First-principles data

Formula	Space group	System	Method	Computed least direct gap [eV]	experiment
disodium metasilicate	Cmc21	-	optB88-vdW	4.29	-
AlInP2	I-42d	-	PBE0	3.01	In0.5Al0.5P (zincblende random alloy, F-43m): smallest direct gap = 2.6 eV (film, low-temperature optical absorption)
alpha-sodium vanadium trioxide	C2/c	-	vdW-DF3-opt2	3.19	band gap = 3.1 eV (powder, 295 K, diffuse reflectance)
rhombohedral titanous fluoride	R-3c	-	PBE0	3.32	-
SrMgSnSe4	Fdd2	-	PBEsol	1.78	-
manganese germanium diarsenide	I-42d	at the r²SCAN equilibrium geometry	PBE0	2.55	-
Pb3B3O10N	Pnma	-	r2SCAN+D4	3.53	-
Tl2TeBr6	P4/mnc	on the r2SCAN+rVV10 structure	mBJ	2.61	optical gap = 2.06 eV (optical)